- ordered Sn0.75Ge0.25O2 (Immm), Br interstitial: r2SCAN, against HSE06's band edges donor level below the CBM 0.67 eV, ionization energy of the deepest defect level, measured from the nearer band edge 1.42 eV
- Sr4Al6O12S (I-43m), (111) surface: r2SCAN (remark: may be polar) surface energy γ 1.39 J/m^2
- Bi2FeO6 (P321), (10-11) surface: r2SCAN (remark: may be polar) surface energy γ 0.53 J/m^2
- LaNi4(AsO3)(AsO5)(AsO4) (P1): r2SCAN+U+rVV10 formation energy per atom -1.59 eV per atom
- grattarolaite (Fe3O3(PO4)), (11-20) surface plane: r2SCAN+U surface energy γ 1.12 J/m^2
- Li2ZnGe (F-43m): r2SCAN+rVV10 G 51 GPa, Young's modulus of elasticity 118 GPa
- luzonite-type In0.25Ga0.75P: r2SCAN (remark: no self-trapped carrier was found) self-trapped hole (STH) binding energy 0.00 eV
- β-CdP2 (P43212), Cu on Cd's site: the study of a defect (r2SCAN, against HSE06's band edges) energy of formation of the defect with the Fermi energy at the gap centre, in the growth limit that favours it 0.35 eV
- CuHg2AlTe4 (Pmn2_1): HSE06+D3 formation energy per atom -0.29 eV per atom
- SrAu2Se2 (I4_1/amd): HSE06 calculated direct band gap 2.56 eV
- MgScAlO4 (R3m): r2SCAN+rVV10 average volume per atom 10.7 Å^3/atom
- RbK2TbV2O8 (P-3m1): r2SCAN average volume per atom 16.8 Å^3/atom; vs expt.: volume = 17.04 Å³/atom (diffraction)
- L12 ScIn3: r2SCAN+rVV10 average volume per atom 22.3 Å^3/atom; vs expt.: volume = 22.18 Å³/atom (diffraction)
- orthorhombic Cr2B, (011) surface plane: r2SCAN WF 4.02 eV; vs expt.: Cr2B (Fddd): work function = 2.46 eV (extrapolated to 0 K from linear high-temperature dependence)
- La4Ga2O9 cuspidine: r2SCAN+U, at the ground state's structure estimated depth of the Ce³⁺ 5d level below the conduction band edge -0.02 eV
- Hf2BeAl3 (R-3m), (10-11) surface plane: the study of adsorption in HSE06+D4 (starting from r2SCAN's structures) HSE06-D4 adsorption energy of OH -1.60 eV, adsorption energy of chlorine from HSE06 with the D4 dispersion correction -2.07 eV, HSE06-D4 adsorption energy of Cl relative to that of OH -0.47 eV
- Sc9As5O5 (P4/n): r2SCAN+rVV10 formation energy per atom -2.53 eV per atom
- ordered In0.75Ga0.25P (P-43m): G0W0 from r2SCAN calculated G₀W₀ gap 1.68 eV; vs expt.: In0.75Ga0.25P (P63mc): band gap = 1.6 eV (nanostructure, 10 K, photoluminescence assigned to band-to-band emission)
- ordered Sn0.5Ge0.25Si0.25 (I-42d), Ti substituting for Sn: r2SCAN, against HSE06's band edges acceptor level position above E_v 0.46 eV, ionization energy of the deepest defect level, measured from the nearer band edge 0.13 eV
- CaNi2As2 (I4/mmm): r2SCAN+rVV10 formation energy per atom -0.74 eV per atom
- AgGa3(NO2)4(NO3)16 (P1): r2SCAN+rVV10 (remark: the magnetic order is undecided) max. atomic moment 0.61 μ_B, saturation magnetisation μ_0M_s 0.02 T, energy of the lowest non-ferromagnetic order relative to the ferromagnetic state 0.0 meV per magnetic atom
- Sr9Cu2Zn4O14 (C2/m): r2SCAN G 43 GPa, Young's modulus of elasticity 112 GPa
- InSiS3 (P1): HSE06 calculated band gap 3.54 eV
- Sn5Ta3O12F (P6_3/m): r2SCAN average volume per atom 17.3 Å^3/atom
- Sc2PtGe (Amm2): r2SCAN crystal density 7.85 g/cm^3, ΔE vs. competing phases 16 meV atom⁻¹, atomisation energy per atom 5.53 eV per atom, DOS at E_F 0.39 per eV per atom
- Ba2GdMoO6 (I4/m): HSE06 calculated band gap 0.84 eV
- Ag16Hg8CrSn7Se32 (Cm): r2SCAN+rVV10 (remark: the magnetic order is undecided) magnetization M 0.00 Bohr magnetons per atom
- TaVC (P2/m): r2SCAN G 137 GPa, Young's modulus of elasticity 347 GPa
- CaTl2P2 (P6_3/mmc): HSE06 crystal density 6.53 g/cm^3, ΔE vs. competing phases 131 meV atom⁻¹
- double perovskite Ba2NiMoO6 (Fm-3m), (111) surface plane: HSE06, as a correction to r2SCAN+U+rVV10 (remark: about 1.4 eV more on a face of like energy) HSE06-calculated ionization energy (IE) 5.47 eV, electron affinity χ of the lowest-energy surface calculated with HSE06 1.83 eV
- Cu5Au6 (I4/mmm): r2SCAN formation energy per atom -0.05 eV per atom
- Hf5CN3F (R3m), without spin polarization: r2SCAN formation energy per atom -1.69 eV per atom